How well do first-principles methods describe stibnite Sb2S3 (Pnma)?

### Debye temperature
| source | value | notes |
|---|---|---|
| DFT-PBE | 132 K | calculated |
| OFR2 | 194 K | calculated |
| DFT (LDA) | 233 K | calculated |
| MS2 | 203 K | calculated |
| DFT-PBEsol | 214 K | calculated |
| revPBE+D3 | 255 K | calculated |
| r²SCAN+D3 | 209 K | calculated |
| BEEF-vdW | 154 K | calculated |
| PBE0 | 181 K | calculated |
| HSE06+D3 | 250 K | calculated |
| vdW-DF3-opt2 | 216 K | calculated |
| DFT-r2SCAN | 180 K | calculated |
| AM05 | 177 K | calculated |
| HSEsol | 218 K | calculated |
| expt. | 310 K | orthorhombic |

### Lattice thermal conductivity at 300 K
| source | value | notes |
|---|---|---|
| r²SCAN+rVV10 | 1.4 W/(m K) | calculated |
| Boltzmann equation in r²SCAN+rVV10 | 1.35 W/(m K) | calculated |
| expt. | 1.3 W/(m K) | thermal conductivity, 300 K |

### Band gap
| source | value | notes |
|---|---|---|
| G0W0 with spin-orbit coupling | 1.86 eV | calculated |
| CAM-B3LYP | 4.22 eV | calculated |
| HSE06, changed by as much as spin-orbit coupling changes the semilocal one, on the r²SCAN+rVV10 structure | 1.76 eV | calculated |
| DFT-PBE | 1.30 eV | calculated |
| DFT-PBEsol | 1.18 eV | calculated |
| PBE0 | 2.56 eV | calculated |
| vdW-DF-cx | 1.21 eV | calculated |
| GW (G0W0@r²SCAN) | 1.92 eV | calculated |
| DFT (LDA) | 1.15 eV | calculated |
| DFT-HSE06 | 1.82 eV | calculated |
| DFT-r2SCAN | 1.54 eV | calculated |
| vdW-DF2 | 1.27 eV | calculated |
| an optimally tuned hybrid with spin-orbit coupling, on the r²SCAN+rVV10 structure | 1.78 eV | calculated |
| TASK | 1.97 eV | calculated |
| expt. | 1.72 eV | stibnite |